Computed values

Calculations on NiAu₅ [Cmmm, orthorhombic] with AM05 yield a V/N of 16.1 A^3/atom. With r2SCAN+D3(BJ), we obtain for alpha-nitrogen (N) (remark: doubtful: two programs disagree under rVV10) a V/N of 21.5 A^3/atom. Calculations on Ba2MgAl2O6 [R-3m] with DFT-PBEsol yield a V/N of 14.5 A^3/atom. Calculations on BaZn₂Ge₂ [I4/mmm, tetragonal] with DFT (r2SCAN) yield a V/N of 21.6 A^3/atom. Calculations on Lu2O2Te [P-3m1] (+1% biaxial strain in the (10-10) plane) with PET-OMat-S (machine-learned potential) yield a V/N of 18.1 A^3/atom. With BEEF-vdW, we obtain for W₅Ag [Cmmm, orthorhombic] (biaxial ε∥ = +2%, (001) plane) a V/N of 16.9 A^3/atom. With DFT (LDA), we obtain for orthorhombic bismuth trisulfide (-1.6% uniaxial deformation along [001]) a V/N of 23.8 A^3/atom. Experiment gives unstrained Bi2S3 (Pnma) a volume of 25.36 Å³/atom (diffraction). Calculations on beryllia [P4₂/mnm, tetragonal] with MS-B86bl yield a V/N of 7.3 A^3/atom. In the lab, it shows a volume of 6.97 Å³/atom (diffraction). With optB88-vdW, we obtain for AgPt5 [P4/mmm] a V/N of 16.0 A^3/atom. Calculations on Rb3LaBr6 [R-3] with DFT-PBEsol yield a V/N of 42.8 A^3/atom. Calculations on In₂AlBN₄ [I4̄, tetragonal] (+1% uniaxial deformation along [110]) with PBEsol+D3(BJ) yield a V/N of 11.1 A^3/atom. With rSCAN, we obtain for InPbSb [P6₃mc, hexagonal] a V/N of 32.1 A^3/atom. Calculations on Al₄NP₃ [Amm2, orthorhombic] with DFT-PBEsol yield a V/N of 17.5 A^3/atom. Calculations on Al6BAs7 [R3m] with GFN1-xTB (tight binding) yield a V/N of 20.5 A^3/atom. With GFN1-xTB (tight binding), we obtain for In4PAs2Sb [R3m] a V/N of 29.2 A^3/atom. With DFT (LDA), we obtain for rock-salt barium monoxide (biaxial ε∥ = +1%, (110) plane) a V/N of 20.6 A^3/atom. With r2SCAN+D3(BJ)-ATM, we obtain for KCuO [Cmcm, orthorhombic] a V/N of 20.8 A^3/atom. Experiment gives KCuO (I-4m2) a volume of 19.82 Å³/atom (diffraction). Calculations on Ag₂CuTaTe₄ [P4̄2m, tetragonal] (under 3 GPa pressure) with rev-vdW-DF2 yield a V/N of 28.1 A^3/atom. Calculations on ordered BiOBr₀.₅I₀.₅ [P4mm, tetragonal] with DFT (LDA) yield a V/N of 21.6 A^3/atom. With DFT (LDA), we obtain for GaPOS₃ [P1, triclinic] a V/N of 19.5 A^3/atom. With HISS, we obtain for HgCu₄ [I4/m, tetragonal] a V/N of 13.7 A^3/atom. With PET-OMAD-S (machine-learned potential), we obtain for CsK₃Cu₃Ag [Pmm2, orthorhombic] a V/N of 33.3 A^3/atom. With MS1, we obtain for W₆MoSn [Pm3̄, cubic] a V/N of 16.3 A^3/atom. Calculations on ZnAlAsSe [R3m, rhombohedral] with vdW-DF3-opt2 yield a V/N of 23.0 A^3/atom.